Calculated properties

IrAgIn4 (space group I4/mcm) | r2SCAN meta-GGA | average volume per atom: 21.2 Å3/atom
Pb₈O₁₃P₂ (space group C2/m) | r2SCAN+rVV10 | average volume per atom: 16.6 Å3/atom; vs expt.: volume = 16.77 Å³/atom (diffraction)
Sc₄P₃Se (space group Cmmm) | r2SCAN meta-GGA | average volume per atom: 19.1 Å3/atom
GdTi2O5 (space group Pbam) | r2SCAN+U | average volume per atom: 12.0 Å3/atom
Fe₂Mn₄GeSi (space group P4̄m2) | r2SCAN meta-GGA | average volume per atom: 12.4 Å3/atom
CuTlPO₄ (space group C2/c) | r2SCAN meta-GGA | average volume per atom: 15.0 Å3/atom
InZn₇Cu₅ (space group Imm2) | r2SCAN meta-GGA | average volume per atom: 13.8 Å3/atom
RhNi₆Co₂ (space group C2/m) | r2SCAN meta-GGA | average volume per atom: 11.0 Å3/atom
Ga₄PdRu₂ (space group I4/mmm) | r2SCAN meta-GGA | average volume per atom: 15.1 Å3/atom
PuLa₃Cs₄Te₈ (space group R3̄m) | r2SCAN+rVV10 | average volume per atom: 42.4 Å3/atom
In₃AgPd₂Y₃ (space group P6̄2m) | r2SCAN meta-GGA | average volume per atom: 22.2 Å3/atom
CrMoV₂ (space group Imm2) | r2SCAN meta-GGA | average volume per atom: 13.5 Å3/atom
PdSeS (space group P3m1) | r2SCAN+rVV10 | average volume per atom: 18.5 Å3/atom
Zn₂Co₅GeB₂ (space group P4/mbm) | r2SCAN meta-GGA | average volume per atom: 10.1 Å3/atom
Al₆Au₁₂Mn (space group R3̄) | r2SCAN meta-GGA | average volume per atom: 17.6 Å3/atom
AlAgLa₂ (space group P4/mmm) | r2SCAN meta-GGA | average volume per atom: 27.6 Å3/atom
RuRh5 (space group Cmmm) | r2SCAN meta-GGA | average volume per atom: 13.7 Å3/atom
AlZr₄C₂Se (space group P6̄m2) | r2SCAN meta-GGA | average volume per atom: 17.0 Å3/atom
ZnF₆ (space group P1̄) | r2SCAN+rVV10 | average volume per atom: 12.5 Å3/atom
Sn₃CuNb₁₂ (space group Pmmm) | r2SCAN meta-GGA | average volume per atom: 18.1 Å3/atom
C₃₀H₂₄Cl₂CuN₄O₂ (space group P1̄) | r2SCAN+rVV10 | average volume per atom: 10.2 Å3/atom
Pd2PtSb (space group F-43m) | r2SCAN meta-GGA | average volume per atom: 16.4 Å3/atom
Ni₂VB₄ (space group Immm) | r2SCAN meta-GGA | average volume per atom: 7.9 Å3/atom
MgYKCl₆ (space group P3̄1c) | r2SCAN+rVV10 | average volume per atom: 28.4 Å3/atom